Pb2CO3Br2 (P4/mbm): calculated and measured properties

Lattice constant a: calculated: PBEsol 8.277 Å; r2SCAN 8.367 Å | lab: 8.354 Å (phosgenite type); 8.36 Å (phosgenite type)
Volume: calculated: r2SCAN 20.01 Å³/atom; PET-MAD-S 1.6 (machine-learned potential) 20.09 Å³/atom; r²SCAN+rVV10 19.55 Å³/atom; PBEsol 19.39 Å³/atom | lab: 19.67 Å³/atom (diffraction)
Lattice constant c: calculated: PBEsol 9.056 Å; r2SCAN 9.148 Å | lab: 9.074 Å (phosgenite type)